Formula	Symmetry	Theory	Remark	Result	lab value
Mn₃Co₄Sb	I4/mmm	r2SCAN	-	n(Sb 5p) per atom summed over filled states 3.7; centre of gravity of the occupied Sb 5p states with respect to the Fermi energy -5.06 eV	-
SrPdV₂O₈	P3̄m1	r2SCAN	-	E above hull 70 meV/atom; atomisation energy per atom 5.32 eV/atom; mass density 3.98 g/cm^3	-
V₁₂Zn₃Al	Pmmm	r2SCAN	-	DOS at the Fermi level 0.95 per eV per atom	-
Zr₃Ni₇As₄	C2/m	r2SCAN	-	Zr 4d partial density of states at the Fermi level per eV per Zr atom 0.59; Ni 3d partial density of states at the Fermi level per eV per Ni atom 0.59; As 4s partial density of states at the Fermi level per eV per As atom 0.025; As 4p partial density of states at the Fermi level per eV per As atom 0.18	-
La3PtO7	Cmcm	r2SCAN	-	closest Pt–O contact distance 1.99 Å; closest La–O contact distance 2.33 Å	-
L12 FePd₃	-	r2SCAN	-	closest Fe–Pd contact distance 2.73 Å	-
Th₂Cu	I4/mcm	r2SCAN	-	average volume per atom 25.5 Å³/atom	volume = 26.00 Å³/atom (diffraction)
Y₂CoAgC	P4/mmm	r2SCAN	-	interband part of Im ε(ω) at a photon energy of 3 eV 9.9; interband part of Im ε(ω) at a photon energy of 5 eV 4.8	-
NaSrFeH6	F-43m	r2SCAN	-	n(Fe 3d) per atom summed over filled states 6.9; VBM-referenced center of mass of the occupied Fe 3d partial DOS -1.45 eV; n(H 1s) per atom summed over filled states 1.4; VBM-referenced center of mass of the occupied H 1s partial DOS -3.11 eV	-
Y₂FeNi	Amm2	r2SCAN	metallic, and in good metals electrons carry most of the heat	B/G 2.37; longitudinal elastic wave velocity (vl) 4.36 km s⁻¹; transverse elastic wave velocity vt 2.27 km s⁻¹; average acoustic velocity 2.54 km s⁻¹; ΘD 272 K; κ_min 0.64 W/(m K)	-
CaLa3Y3Se8	R-3m	r2SCAN+rVV10	-	σ_abs/V for a small spherical nanoparticle in water at λ = 400–700 nm 9.3 μm²/μm³; σ_abs/V for a small spherical nanoparticle in water at λ = 700–1350 nm 29 μm²/μm³	-
cubic inverse perovskite Ca₃SiO	-	r2SCAN	-	formation energy -1.64 eV/atom	-